DFT results

At the DFT-PBEsol level, Mo2GeSi3 [P4mm] shows a bulk resistivity at room temperature of 16.5 μΩ cm. According to DFT-PBEsol, NaTl-type LiCd [Fd-3m] (remark: doubtful) has a bulk resistivity at room temperature of 7.8 μΩ cm. According to DFT-r2SCAN, scandium arsenide (ScAs) [#225] (fixed ScP cell) has a bulk resistivity at room temperature of 11.8 μΩ cm. Experiment gives unstrained ScAs (Fm-3m) a resistivity of 219 μΩ cm (powder, 300 K, four-lead). According to DFT-PBEsol, Nb3Ir [Pm-3n] has a bulk resistivity at room temperature of 39.4 μΩ cm. At the DFT-PBEsol level, SrZn5 [#191] shows a bulk resistivity at room temperature of 14.1 μΩ cm. According to DFT-PBEsol, elemental silver (Ag) (P = 1.5 GPa) has a bulk resistivity at room temperature of 1.6 μΩ cm. Experimentally, Ag (cubic, Fm-3m) at ambient pressure has a resistivity of 1.59 μΩ cm (293 K). At the DFT-PBEsol level, NbTaMo [#107] (fixed NbWMo cell) shows a bulk resistivity at room temperature of 8.1 μΩ cm. At the DFT-PBEsol level, δ-AuSn [P63/mmc] (at 2 GPa) shows a bulk resistivity at room temperature of 10.6 μΩ cm. In experiments on AuSn (P63/mmc) at ambient pressure, the resistivity is 8 μΩ cm (298 K). At the DFT-PBEsol level, MoGeSi [#107] shows a bulk resistivity at room temperature of 17.7 μΩ cm. According to DFT-PBEsol, B2 RhAl [Pm-3m] has a bulk resistivity at room temperature of 4.4 μΩ cm. At the DFT-PBEsol level, B2 YAu [#221] (remark: doubtful) shows a bulk resistivity at room temperature of 29.1 μΩ cm. At the DFT-PBEsol level, dizirconium silicide (Zr2Si) [#140] shows a bulk resistivity at room temperature of 19.6 μΩ cm. In the lab, it shows a resistivity of 49.4 μΩ cm (tetragonal). According to DFT-PBEsol, Ti2InC [P63/mmc] (at 10 GPa) has a bulk resistivity at room temperature of 9.9 μΩ cm. Measurements on Ti2InC (P63/mmc) at ambient pressure find a resistivity of 20 μΩ cm (300 K). According to DFT-PBEsol, TaVN [#156] (fixed TaNbN cell) has a bulk resistivity at room temperature of 21.8 μΩ cm. According to DFT-PBEsol, rock-salt niobium monocarbide (+3% equibiaxial strain in (001)) has a bulk resistivity at room temperature of 28.2 μΩ cm. Measurements on unstrained NbC (Fm-3m) find a resistivity of 19 μΩ cm. According to DFT-PBEsol, AlB2-type tantalum diboride [#191] has a bulk resistivity at room temperature of 9.5 μΩ cm. In the lab, it shows a resistivity of 37 μΩ cm (hexagonal). At the DFT-PBEsol level, AlB2-type ScB2 [P6/mmm] shows a bulk resistivity at room temperature of 7.8 μΩ cm. Measurements on it find a resistivity of 55 μΩ cm. At the DFT-PBEsol level, B19 MoPt (+0.75% equibiaxial strain in (010)) shows a bulk resistivity at room temperature of 21.0 μΩ cm. At the DFT-r2SCAN level, fluorite-type cobalt disilicide [#225] (P = 4 GPa) shows a bulk resistivity at room temperature of 8.4 μΩ cm. Measurements on CoSi2 (fluorite, Fm-3m) at ambient pressure find a resistivity of 15 μΩ cm (298 K, approximate). At the DFT-PBEsol level, alpha-titanium (-1.5% equibiaxial strain in (0001)) shows a bulk resistivity at room temperature of 44.8 μΩ cm. When unstrained Ti (α, hcp, P63/mmc) is measured, the resistivity is 42 μΩ cm (293 K). At the DFT-r2SCAN level, TiWIrAl [F-43m] shows a bulk resistivity at room temperature of 36.1 μΩ cm. According to DFT-PBEsol, MoAl2 [P4/mmm] has a bulk resistivity at room temperature of 20.2 μΩ cm. Experimentally, MoAl2 (phase not stated) has a resistivity of 241 μΩ cm (293 K). According to DFT-PBEsol, AgAl4 [#139] (fixed CuAl4 cell) has a bulk resistivity at room temperature of 4.4 μΩ cm. According to DFT-r2SCAN, fluorite-type PtGa2 has a bulk resistivity at room temperature of 10.7 μΩ cm. Experiment gives it a resistivity of 19.05 μΩ cm (single crystal, 293 K, four-probe). At the DFT-r2SCAN level, AgCuIn [#216] shows a bulk resistivity at room temperature of 5.4 μΩ cm. According to DFT-PBEsol, NbZrN2 [#187] has a bulk resistivity at room temperature of 23.6 μΩ cm. According to DFT-PBEsol, CoRuAl2 [#123] (m/n superlattice, m = 1, n = 1) has a bulk resistivity at room temperature of 9.5 μΩ cm. At the DFT-PBEsol level, ZrTaSi2 [#123] shows a bulk resistivity at room temperature of 45.0 μΩ cm. According to DFT-r2SCAN, AuCu3-type ScIn3 [Pm-3m] has a bulk resistivity at room temperature of 15.4 μΩ cm. According to DFT-PBEsol, Ti2AlC MAX phase [P63/mmc] (+3% biaxial strain in the (0001) plane) has a bulk resistivity at room temperature of 12.8 μΩ cm. Experiment gives unstrained Ti2AlC (P63/mmc) a resistivity of 36 μΩ cm (295 K). According to DFT-r2SCAN, TaNb [#221] (fixed TaMo cell) has a bulk resistivity at room temperature of 12.2 μΩ cm. As measured, unstrained Nb0.5Ta0.5 (alloy, Im-3m) has a resistivity of 16.66 μΩ cm (300 K, drawn wire). According to DFT-PBEsol, Ti2AlB [#194] has a bulk resistivity at room temperature of 32.6 μΩ cm.